Calculations on Ga3AlP4 (space group R3m) with LDA yield an orientationally averaged effective hole mass (harmonic average) of 0.233 m0.

As measured, CdAs2 (I4122) at ambient pressure has a hole mass of 0.094 m_e (along c, cyclotron resonance). With PBEsol, we obtain for CdAs2 (space group I4122) (at 0.5 GPa) (remark: doubtful: the gap is so narrow that the bands may be inverted) an orientationally averaged effective hole mass (harmonic average) of 0.165 m0.

With TPSS, we obtain for rutile SnO2 (space group P42/mnm) (+1.5% biaxial strain in the (001) plane, other dimensions held) an orientationally averaged effective hole mass (harmonic average) of 1.454 m0, a total energy per atom referenced to zero strain of 6.133 meV atom⁻¹ and a half-trace of the in-plane stress tensor (compression negative) of 5.361 GPa.

Calculations on ZrTiNi2Sn2 (space group P-4m2) with PBE yield an orientationally averaged effective hole mass (harmonic average) of 0.774 m0.